First-principles data

## Mo₂Se₃S, two-dimensional structure
HSE06 results
theoretical E_gap: 2.2 eV

## β-NaFeO2-type zinc germanium dinitride(100) surface, 13.8 Å film
HSE06@PBE results
theoretical E_gap: 2.2 eV
experiment: ZnGeN2 (Pna21): band gap = 3.4 eV (vapor-liquid-solid grown, photoluminescence)

## Li₄RhH₄(001) surface (I4/m, #87), 4.0 Å film
PBEsol results
theoretical E_gap: 0.0 eV

## NaCl-type lutetium monobismuthide(001) surface, 6.2 Å film
LDA results
theoretical E_gap: 0.0 eV
experiment: bulk LuBi (Fm-3m): band gap = 0 eV (metallic, no gap)

## La (lanthanum metal), slab cut parallel to the (101̄0) plane, about 10 Å thick, with Y for the outermost La
r2SCAN+rVV10 results
theoretical E_gap: 0.0 eV

## alpha-cristobalite silicon(IV) oxide
LDA results
theoretical E_gap: 5.5 eV
experiment: SiO2 (phase not stated): band gap = 9.0 eV (300 K)

## HAlO2 (Pa-3), (001) surface, 11.9 Å film
HSE06@PBE results
theoretical E_gap: 6.0 eV

## Ag4Pb2HfSnSe8 (C2)
HSE06@PBE results
theoretical E_gap: 1.3 eV

## wurtzite ZnS (P63mc)
HSE06@PBE results
theoretical E_gap: 3.5 eV
experiment: band gap = 3.91 eV (2H, 2 K, gap at Gamma)

## InSbSe₃ (R3m, #160), two-dimensional structure, 2 layers
MS2 results
theoretical E_gap: 0.5 eV
experiment: bulk InSbSe3 (α, orthorhombic): band gap = 1.1 eV

## wurtzite magnesium monoxide(101̄0) surface, 8.6 Å film
HSE06@PBE results
theoretical E_gap: 4.4 eV
experiment: bulk MgO (phase not stated): band gap = 7.8 eV (bulk value, approximate)

## In₂GaAlP₄(112̄0) surface (P3m1, #156), 10.1 Å film
PBE results
theoretical E_gap: 1.5 eV
experiment: bulk Al0.25Ga0.25In0.5P (alloy, F-43m): band gap = 2.25 eV (disordered alloy, at direct-indirect crossover composition)

## Pb₂O₃ (dilead trioxide) (P2₁/c, #14), (010) surface, 11.5 Å film
LDA results
theoretical E_gap: 0.8 eV

## PbSnS₂(101̄0) surface (R3̄m, #166), 6.0 Å film
PBE results
theoretical E_gap: 0.5 eV
experiment: bulk PbSnS2 (Pnma): optical gap = 1.05 eV

## In4Se3S (C2/m), sheet, 1 layer
HSE06@PBE results
theoretical E_gap: 2.4 eV

## HfZrGeSi₃ (C2, #5)
r2SCAN results
theoretical E_gap: 0.0 eV

## half-Heusler TiIrSb
HSE06 results
theoretical E_gap: 1.7 eV
experiment: optical gap = 2.4 eV (diffuse reflectance)

## ZnO (zinc monoxide), (101̄0) surface, 11.2 Å film
HSE06@PBE results
theoretical E_gap: 2.6 eV
experiment: bulk ZnO (adamantine, P63mc): band gap = 3.3 eV (300 K)

## cubic SrTiO3 (Pm-3m)
mBJ results
theoretical E_gap: 2.8 eV
experiment: band gap = 3.2 eV (bulk)

## θ-Al2O3 (C2/m), (100) surface, 17.4 Å film
PBE0@PBE results
theoretical E_gap: 6.8 eV
experiment: bulk Al2O3 (θ, C2/m): band gap = 7.4 eV

## monoclinic gallium sesquioxide(100) surface, 12.1 Å film
PBE+D4 results
theoretical E_gap: 2.0 eV
experiment: bulk Ga2O3 (β, C2/m): optical gap = 4.7 eV (single crystal, (100) face, UV transmission)

## Mg₃P₂ (trimagnesium diphosphide) (P3̄m1, #164), (112̄0) surface, 12.4 Å film
HSE06@PBE results
theoretical E_gap: 1.6 eV
experiment: bulk Mg3P2 (Ia-3): band gap = 1.6 eV (approximate value)

## CsICl₂ (cesium dichloroiodate) (R3̄m, #166), (112̄0) surface, 6.0 Å film
LDA results
theoretical E_gap: 2.2 eV

## Na₄MgTe₂Cl₂ (I4/mmm, #139)
PBE results
theoretical E_gap: 0.7 eV

## InGaBi₂(001) surface (P4₂/nmc, #137), 9.9 Å film
rSCAN results
theoretical E_gap: 0.0 eV

## In2SeS (P-3m1), sheet, 1 layer
PBE+D3(BJ) results
theoretical E_gap: 1.7 eV

## Cd₂P₃I (C2/c, #15)
PBE0@PBE results
theoretical E_gap: 2.4 eV
experiment: band gap = 1.74 eV (powder)

## GaAs (gallium monoarsenide), (110) surface, 12.2 Å film
r2SCAN+D3(BJ)+SOC results
theoretical E_gap: 1.2 eV
experiment: bulk GaAs (cubic, F-43m): band gap = 1.4 eV (298 K)

## InGaPAs (Cm, #8)
HSE06@PBE results
theoretical E_gap: 0.7 eV

## Nb2VCN2 (Amm2)
WC results
theoretical E_gap: 0.0 eV

## Hg₄ZnS₅(112̄0) surface (R3m, #160), 8.3 Å film
r2SCAN+D3(BJ) results
theoretical E_gap: 1.2 eV

## In₂GaAlO₆(112̄0) surface (R3̄, #148), 7.9 Å film
HSE06@PBE results
theoretical E_gap: 2.9 eV